Simulation summary

Cs2LiAlF6 in P4/mmm
functional: r2SCAN
volume per atom: 16.0 Å³ per atom

TcAs in Pnma
functional: r2SCAN
volume per atom: 15.3 Å³ per atom

CoHf(BO$_3$)$_2$ in R$\bar{3}$
functional: r2SCAN+U
volume per atom: 9.9 Å³ per atom

Cu$_3$O$_4$ in Pm$\bar{3}$n
functional: PBE
volume per atom: 10.8 Å³ per atom

Zr$_6$Fe$_{13}$Sb in I4/mcm
functional: r2SCAN
volume per atom: 16.1 Å³ per atom

β-magnesium hydride in Pa$\bar{3}$
functional: HSE06
volume per atom: 9.1 Å³ per atom
lab value: MgH2 (P42/mnm): volume = 10.27 Å³/atom (diffraction)

Ag$_2$CdSI$_2$ in Cmc2$_1$
functional: HSEsol
volume per atom: 30.7 Å³ per atom

SrRh$_2$ in Fd$\bar{3}$m
functional: r2SCAN
volume per atom: 19.0 Å³ per atom

UPt$_2$Ge$_2$ in P4/nmm
functional: r2SCAN
volume per atom: 18.8 Å³ per atom

ilmenite potassium metaantimonate
functional: HSE06
volume per atom: 15.4 Å³ per atom
lab value: volume = 15.11 Å³/atom (diffraction)

HgThSe$_2$ in R$\bar{3}$m
functional: r2SCAN+rVV10
volume per atom: 34.6 Å³ per atom

ZnSiTe$_3$ in C2/m
functional: vdW-DF3-opt2
volume per atom: 31.8 Å³ per atom

CsGaS$_2$ in I222
functional: r2SCAN+rVV10
volume per atom: 38.8 Å³ per atom
lab value: CsGaS2 (C2/c): volume = 30.83 Å³/atom (diffraction)

MnBr$_2$·2H$_2$O in Immm
functional: r2SCAN+rVV10
volume per atom: 13.9 Å³ per atom

Li$_3$Cr$_3$SiO$_8$ in P2/m
functional: r2SCAN+U
volume per atom: 9.0 Å³ per atom

Ba$_2$Sr(PO$_4$)$_2$ in R3m
functional: r2SCAN+rVV10
volume per atom: 13.9 Å³ per atom

Fe$_2$NiPd in Pmmm
functional: r2SCAN
volume per atom: 12.5 Å³ per atom

LaBe$_2$H$_7$ in Pc
functional: r2SCAN
volume per atom: 9.1 Å³ per atom

AlCrO3 in R3c
functional: r2SCAN+rVV10
volume per atom: 9.1 Å³ per atom

YPtAl$_2$ in Cmcm
functional: r2SCAN
volume per atom: 19.0 Å³ per atom

Ca2SiSe4 in Pnma
functional: r2SCAN
volume per atom: 28.4 Å³ per atom

NiCo2FeSe4 in I-42m
functional: r2SCAN
volume per atom: 20.5 Å³ per atom

Li$_4$CdO$_3$ in Cm
functional: r2SCAN
volume per atom: 10.0 Å³ per atom

Si3As2P in Amm2
functional: r2SCAN
volume per atom: 25.1 Å³ per atom

Al$_3$BC$_3$ in P6$_3$/m
functional: r2SCAN
volume per atom: 9.6 Å³ per atom

KNiO$_2$ in Cmcm
functional: r2SCAN+rVV10
volume per atom: 16.7 Å³ per atom

K$_2$NaYF$_6$ double perovskite
functional: PBE
volume per atom: 17.6 Å³ per atom

CrTh$_2$VS$_6$ in P2$_1$/c
functional: r2SCAN
volume per atom: 20.5 Å³ per atom

Ba3VSiO7 in P21
functional: r2SCAN+U
volume per atom: 17.0 Å³ per atom

TlIn(CN$_2$)$_2$ in I$\bar{4}$2d
functional: r2SCAN+rVV10
volume per atom: 16.9 Å³ per atom

Sr$_3$FeOsO$_7$ in I4mm
functional: r2SCAN+U
volume per atom: 13.3 Å³ per atom

BaSrHfZrO6 in F-43m
functional: r2SCAN
volume per atom: 14.4 Å³ per atom